Simulation summary

- Na2TeF6 (P-31m), P-31m order with 33% unlike pairs: GGA-PBEsol median energy of optical transitions 5.207 eV, energy relative to the P312 ordering 365.9 meV atom⁻¹
- Rb$_{3}$Cl$_{2}$Br (P$\bar{3}$m1, No. 164): TPSS (remark: doubtful) orientationally averaged effective hole mass (harmonic average) 2.663 mₑ
- ZrMnO$_{4}$ (zirconium manganese oxide) (P2$_{1}$/c, No. 14): GGA-PBEsol (remark: doubtful) conduction-band effective mass 0.65 mₑ
- Ca3Mg2Au2P4 (P-3m1): MACE-MPA-0+D3(BJ) (machine-learned potential) c$_{44}$ 41.70 GPa, ν$_{H}$ 0.290, longitudinal wave speed c$_{L}$ in a polycrystal 5.161 km s⁻¹, speed of sound (shear waves, polycrystal) 2.807 km s⁻¹, Debye temperature from elastic constants 341.6 K
- pentafluorophenylsilver (Cmcm, No. 63), strained +3.38% in shear between [001] and [100]: evGW@r2SCAN theoretical band-gap energy 5.86 eV
- TiPt4S4Se6 (P3m1), +4.5% shear strain between [1-100] and [0001]: r2SCAN+D3(BJ) DOS near E$_{F}$ (about ±0.4 eV) 0.186 states/eV per atom, strain-induced change in total energy 2.257 meV atom⁻¹, shear stress 0.726 GPa
- Ba2SrCu3As3 (R32), R32 order with 42% unlike pairs: GGA-PBEsol cell volume per atom 23.3 Å3/atom
- Pt-In compound Pt$_{2}$In (P6$_{3}$/mmc, No. 194), under biaxial strain of -1% in the (0001) plane: LDA DOS near E$_{F}$ (about ±0.2 eV) 0.288 states/eV per atom
- Sr-Ir-In compound SrIrIn$_{2}$ (Cmcm, No. 63): r²SCAN unit-cell parameter a 4.380 angstrom, lattice constant b 11.09 angstrom, c-axis lattice parameter 8.018 angstrom, theoretical density 8.687 g cm⁻³, mean nearest-neighbour distance 2.860 angstrom [measured: a = 4.348, b = 11.026, c = 7.986 Å (powder, X-ray diffraction, on the paper's own axes)]
- Au2PdSn4 (R-3m): optB88-vdW DOS near E$_{F}$ (about ±0.2 eV) 0.431 states/eV per atom
- V-Al compound V$_{4}$Al$_{3}$ (I4/mmm, No. 139): TM DOS near E$_{F}$ (about ±0.2 eV) 0.590 states/eV per atom
- zirconium trisulfide (P2$_{1}$/m, No. 11), strained +2.25% in shear between [001] and [010]: r2SCAN+D3(BJ) orientationally averaged effective hole mass (harmonic average) 0.723 mₑ, strain-induced change in total energy 0.679 meV atom⁻¹, shear stress 0.460 GPa [measured: unstrained ZrS3 (P21/m): hole mass 0.87 m_e (along b, nano-ARPES)]
- Mg-Co-Zn compound Mg$_{2}$CoZn$_{3}$ (R$\bar{3}$m, No. 166): MACE-MPA-0 (machine-learned potential) (remark: without LO-TO splitting) highest phonon wavenumber at q = 0 (without LO–TO splitting) 288 cm^-1
- Re-Ni-Pd-Cu compound ReNi$_{2}$Pd$_{2}$Cu$_{3}$ (P4mm, No. 99): PBEsol+DMFT theoretical band-gap energy 0.00 eV
- Zr5Al3 (I4/mcm): LDA (remark: doubtful: it includes the strain energy of another functional's geometry) enthalpy of formation -0.36 eV/atom [measured: formation enthalpy -0.4975 eV/atom (Knudsen effusion)]
- SrSbO$_{3}$ (C2/m, No. 12): M11-L conduction-band effective mass 0.38 mₑ
- ScAg$_{2}$SbS$_{4}$ (P2/m, No. 10): GGA-PBEsol Debye temperature from elastic constants 247.1 K
- cesium tribromide (R$\bar{3}$m, No. 166): r²SCAN c$_{11}$ 8.08 GPa, c$_{12}$ 6.75 GPa, c$_{13}$ 5.68 GPa, c$_{33}$ 9.17 GPa, c$_{44}$ -0.53 GPa
- Co3Zn2B2 (Cmmm): r²SCAN (remark: doubtful) bulk elastic modulus 176 GPa
- KFeSe$_{2}$ (potassium iron selenide) (C2/c, No. 15), under biaxial strain of +1.5% in the (001) plane: TASK magnetic moment 0.00 μ_B/atom
- Pb$_{5}$Se$_{4}$Te (I4/mmm, No. 139): PET-OMat-S (machine-learned potential) (remark: without LO-TO splitting) highest phonon wavenumber at q = 0 (without LO–TO splitting) 133 cm^-1
- Al3N2As (Cmc21), +2.25% biaxial strain in the (001) plane: TM orientationally averaged effective hole mass (harmonic average) 1.040 mₑ, strain-induced change in total energy 12.30 meV atom⁻¹, mean biaxial stress (tension positive) 6.430 GPa
- Ga$_{2}$SiO$_{5}$ (Cmcm, No. 63): GGA-PBEsol cell volume per atom 10.1 Å3/atom
- NaCuSe (sodium copper selenide) (Cmme, No. 67), under biaxial strain of -1% in the (001) plane: DD-r2SCANH energy at which optical absorption first reaches 10 per micrometre 4.515 eV, reflectance at 589 nm 13.90 %, refractive index at 589 nm 2.189, extinction coefficient κ (λ = 589 nm) 0.000, refractive index at 193 nm 1.975, extinction coefficient κ (λ = 193 nm) 1.634
- AlB$_{6}$N$_{7}$ (R3, No. 146): r²SCAN (remark: doubtful) orientationally averaged effective hole mass (harmonic average) 2.145 mₑ
- Y$_{4}$V$_{3}$GaO$_{12}$ (yttrium vanadium gallium oxide) (P$\bar{1}$, No. 2): GGA-PBEsol magnetic moment 0.30 μ_B/atom
- Ga$_{4}$AlAsP$_{4}$ (Imm2, No. 44): SCAN+rVV10 theoretical band-gap energy 1.68 eV
- Hf$_{2}$N$_{2}$Se (P6$_{3}$/mmc, No. 194), under biaxial strain of -0.8% in the (0001) plane: r²SCAN out-of-plane strain ε$_{⊥}$ for the (0001) orientation 0.558 %
- TiIrSi (Pnma), +1% uniaxial strain along [001]: r²SCAN DOS near E$_{F}$ (about ±0.4 eV) 0.615 states/eV per atom, strain-induced change in total energy 1.308 meV atom⁻¹, longitudinal stress in uniaxial tension (+) or compression (−) 2.971 GPa
- Al5PAs3Sb (C222), C2 order with 40% unlike pairs: GGA-PBEsol (remark: doubtful: a label or description may not fit the structure that was computed) E − E(Imm2 order, 20% unlike pairs) 1.505 meV atom⁻¹
- Sr-Pd-Ni compound SrPdNi$_{4}$ (P$\bar{6}$m2, No. 187): OFR2 DOS near E$_{F}$ (about ±0.2 eV) 0.984 states/eV per atom, spin polarization P close to the Fermi level -58.73 %, highest spin moment of any atom 0.578 μB
- CuAg$_{3}$Zn$_{2}$Si$_{2}$S$_{8}$ (P1, No. 1), ε = +2% along [010], all other strain components zero: r²SCAN mean nearest-neighbour distance 2.247 angstrom, min. S–1NN distance 2.117 angstrom, maximum distance from S to its first-shell neighbors 2.600 angstrom